We ran PET-OMat-S (machine-learned potential) on ordered MgHf0.5Zr0.5IrGa (space group P-4m2) and found that its V/N is 17 Å^3/atom.
When Ba2Mg4GaSn3 (space group P-4m2) (+1.5% uniaxial strain along [001]) is calculated with DFT-PBEsol, the V/N is 28 Å^3/atom.
When ZrSnS4 (space group P-4m2) is calculated with evGW@r2SCAN, the calculated band gap is 2.1 eV.
We ran DFT-HSE06 on pyrite-type SiN2 and found that its unit-cell edge length a is 4.419 Å, its density is 4.317 g/cm³, its average nearest-neighbor distance is 1.598 Å, its shortest center-to-vertex distance in the N coordination polyhedron is 1.454 Å and its maximum distance from N to its first-shell neighbors is 1.454 Å. Experimentally, it has a = 4.437 Å.
When TaNbPd (space group P4/nmm) is calculated with DFT (LDA) (remark: doubtful: it includes the strain energy of another functional's geometry), the ΔEf is -0.2 eV/atom.
When ScBiTe (space group P4/nmm) is calculated with DFT-HSE06, the bulk modulus is 65 GPa.
We ran DFT-HSE06 on ordered PbCuCrTe0.5S2.5 (space group Pm) and found that its ΔEf is -0.6 eV/atom.
When Y4CoTe3 (space group Cmmm) is calculated with SevenNet-l3i5 (machine-learned potential), the bulk modulus is 52 GPa.
When Co2PdFe4 (space group I4mm) (+1.6% biaxial strain in the (110) plane) is calculated with DFT-PBEsol, the magnetic moment per atom is 2.0 μ_B/atom.
When Na3VTe4 (space group I-43m) is calculated with evGW@r2SCAN, the calculated lowest direct bandgap is 1.455 eV.
We ran PBEsol+SOC on TaVPt2Se8 (space group P-1) and found that its magnetic moment per atom is 0.1 μ_B/atom.
When LuMnAl (space group Imma) is calculated with MACE-MPA-0 (machine-learned potential), the Hill-averaged shear modulus GH is 44.17 GPa, the Young's modulus (Voigt–Reuss–Hill average) is 111.6 GPa, the isotropic Poisson ratio (VRH) is 0.264, the speed of sound (longitudinal, polycrystalline) is 4.196 km s⁻¹, the aggregate shear-wave velocity VS is 2.377 km s⁻¹ and the θD from the mean sound velocity is 299.2 K.